HSE06 hybrid DFT run on lanthanum aluminum oxide La6Al2O in Fm-3m, +0.75% uniaxial deformation along [110] finished: theoretical bandgap energy = 0.0 eV
r2SCAN meta-GGA run on sodium tantalum bismuth oxide Na2TaBiO6 in R3, pressure: 2 GPa (remark: doubtful: the cell may not be fully relaxed) finished: lowest zone-center optical phonon frequency (negative if imaginary) = 60.18 cm-1
DFT (PBEsol) run on AsGaIn2Sb2 in P3m1, (0001)-plane biaxial strain: +1.5% finished: volume = 31 Å3/atom
PET-OMAD-S (machine-learned potential) run on Ga2AlNAs2 in P3m1 finished: E_form = -0.2 eV per atom
DD-RSH-CAM run on NaCdPO4 in I-4, -3% biaxial strain in the (100) plane finished: theoretical lowest direct band-gap energy E_dir = 8.425 eV
PET-OMAD-S (machine-learned potential) run on intermetallic RhAgCu2 in Pmm2 finished: bulk modulus B = 166 GPa
HSE06 hybrid DFT run on intermetallic Hf3Ir2Cu in P4/mmm finished: density of electronic states g(E) within roughly 0.2 eV on either side of the Fermi level = 0.522 states/eV per atom
r2SCAN meta-GGA run on GeSiSn in P3m1, (0001)-plane biaxial strain: -2% finished: lattice parameter a = 4.090 Å, cell length c = 10.32 Å, ρ = 4.876 g/cm^3, average nearest-neighbor distance = 2.473 Å, shortest Si–neighbor distance in the first coordination shell = 2.344 Å, first-shell Si bond distance (max.) = 2.544 Å
SCAN run on CN2Ti3 in Immm finished: density of electronic states g(E) within roughly 0.2 eV on either side of the Fermi level = 0.349 states/eV per atom
PBEsol+DMFT run on intermetallic Au3Pd2In in P-6m2 finished: maximum dynamically screened moment of a d shell in the paramagnetic state = 0.006 μB, maximum instantaneous local moment of a d shell = 0.632 μB, effective mass enhancement = 1.013
PET-OMat-S+D3(BJ) (machine-learned potential) run on BrI2Lu in P21/m finished: E_form = -1.8 eV per atom
PET-OMAD-S (machine-learned potential) run on LaPtSb in F-43m finished: bulk modulus B = 98 GPa
DD-PBE0 run on AgIn3Ga2S4Se4 in P-4 finished: theoretical bandgap energy = 1.4 eV
r2SCAN meta-GGA run on BaP2S8Ti in P-3, (0001)-plane biaxial strain: +1.5% finished: theoretical bandgap energy = 1.0 eV
AM05 run on AgAl3Cu2ScZr2 in Amm2 finished: volume = 17 Å3/atom
GFN1-xTB (tight binding) run on ordered Si0.5Ge0.125Sn0.375 in Pmm2, (010)-plane biaxial strain: +0.8% (remark: without LO-TO splitting) finished: top zone-centre optical mode = 471 cm-1
MACE-MPA-0 (machine-learned potential) run on intermetallic ScTiCo4Al2 in P4/mmm finished: bulk modulus B = 172 GPa
PBEsol+SOC run on intermetallic HfRuFe4 in F-43m finished: density of electronic states g(E) within roughly 0.2 eV on either side of the Fermi level = 1.121 states/eV per atom, maximum atom-resolved spin moment = 2.206 μB, max. abs. orbital moment on a single atom = 0.063 μB
rev-vdW-DF2 run on Au2H2SeS in Cm (remark: doubtful: it includes the strain energy of another functional's geometry) finished: AuHS–AuHSe mixing energy (Aem2 endmembers as reference) = 5.076 meV atom⁻¹
Stillinger-Weber (force field) run on zinc-blende CdS finished: volume = 25 Å3/atom; vs measured: volume 24.81 Å³/atom (diffraction)
DFT (PBEsol) run on barium strontium oxide Ba2Sr2O3 in Cmm2 finished: Hill shear modulus = 11.81 GPa, Hill-averaged Young's modulus = 32.19 GPa, ω_max(Γ) of the simulation cell = 348.2 cm-1, Ba4O3–Sr4O3 mixing energy (P-43m endmembers as reference) = 7.901 meV atom⁻¹, VRH Poisson's ratio = 0.362, longitudinal acoustic velocity (polycrystalline average) = 3.608 km/s
vdW-DF3-opt2 run on intermetallic IrRu3 in Cmmm finished: volume = 14 Å3/atom
DD-r2SCANH run on ordered Sn0.5Ge0.5O2 in Pmmm, +4.5% uniaxial deformation along [100] finished: theoretical lowest direct band-gap energy E_dir = 3.432 eV
DD-RSH-CAM run on Rb2ZnGeTe4 in I-42m finished: theoretical bandgap energy = 1.8 eV
r2SCAN meta-GGA run on CSi3 in Cm finished: mean C-site bond distance (CN = 4) = 1.961 Å
DFT (PBEsol) run on GeHf2O8Sn in C222 finished: static dielectric constant κ = 11
HSE06 hybrid DFT run on Bi4O4Se3 in Amm2, (010)-plane biaxial strain: -2.4% finished: theoretical lowest direct band-gap energy E_dir = 1.797 eV, strain-induced change in total energy = 8.848 meV atom⁻¹, mean in-plane stress (negative in compression) = -3.091 GPa
r2SCAN+D3(BJ)-ATM run on cesium scandium sulfide CsScS2 in P63/mmc, pressure: 3 GPa finished: volume = 24 Å3/atom
r2SCAN+rVV10 run on tantalum boride TaB3 in C2/m finished: volume = 10 Å3/atom
DFT (PBEsol) run on Ag2CO3 in P21/m, +0.75% shear strain between [001] and [010] finished: theoretical bandgap energy = 0.5 eV; vs measured: unstrained Ag2CO3 (monoclinic, P21/m): band gap 2.5 eV
HSE06 hybrid DFT run on intermetallic AgNbWAl9 in Fmm2 finished: density of electronic states g(E) within roughly 0.4 eV on either side of the Fermi level = 0.247 states/eV per atom
HSE06 hybrid DFT run on AcCuO6S in P312 finished: total magnetic moment per atom = 0.2 μB/atom